Calculated properties

WSeS in C2/m by r²SCAN+D3(BJ) → atomic volume 19.2 Å^3/atom
Ca1 La2 Zn6 in P6/mmm by optB88-vdW → atomic volume 22.1 Å^3/atom
D022 NbAl3 by rev-vdW-DF2 → atomic volume 16.0 Å^3/atom
Ca2 Cd1 P1 Sb1 in Cmc21, +1% uniaxial deformation along [100] by PET-OMat-S+D3(BJ) (machine-learned potential) → atomic volume 25.9 Å^3/atom
HfPd2Cu in Pmmn by DFT-r2SCAN → atomic volume 15.3 Å^3/atom
1T-PtSe2 in P-3m1, +2.25% biaxial strain in the (0001) plane by r²SCAN+D3(BJ) → atomic volume 20.8 Å^3/atom [expt.: unstrained PtSe2 (P-3m1): volume 20.18 Å³/atom (diffraction)]
F6 Hg1 Mg1 Rb2 in Fm-3m by DFT-HSE06 → atomic volume 16.0 Å^3/atom
NbW3S7Se in P3m1 by GFN1-xTB (tight binding) (remark: doubtful: it relaxed to a cell whose proportions differ from the given one's by over 8%) → atomic volume 17.0 Å^3/atom